Rb2SnO2 (rubidium tin oxide) (space group P212121, #19) by rVV10 => calculated VBM–CBM gap 2.08 eV
Ru-Co compound Ru2Co (space group P-3m1, #164) by PET-OMat-S (machine-learned potential) => formation energy from the elements 0.19 eV atom⁻¹
ZnSnO2 (zinc tin oxide) (space group P4mm, #99), at 2 GPa by LDA => calculated E_g^dir 1.535 eV
Ge3Si (space group C2/m, #12), +1.6% biaxial strain in the (100) plane, other dimensions held by PET-OMAD-S (machine-learned potential) (remark: without LO-TO splitting) => top zone-centre optical mode 425 cm-1
Ba2PbSnO6 (space group P4/mmm) by SevenNet-l3i5 (machine-learned potential) => formation energy from the elements -1.93 eV atom⁻¹
NbWGeSi3 (space group Amm2, #38), +2.4% biaxial strain in the (100) plane by rev-vdW-DF2 => mean density of states in a window of roughly ±0.2 eV centred on E_F 0.281 states/eV per atom
wurtzite aluminum antimonide, +1% biaxial strain in the (11-20) plane by GGA-PBE (remark: without LO-TO splitting) => top zone-centre optical mode 305 cm-1 [experiment: unstrained AlSb (F-43m): highest zone-centre phonon 319 cm⁻¹ (infrared reststrahlen reflectivity)]
MgZnTe2 (space group P-4m2) by GW (G₀W₀@PBEsol) => calculated VBM–CBM gap 2.38 eV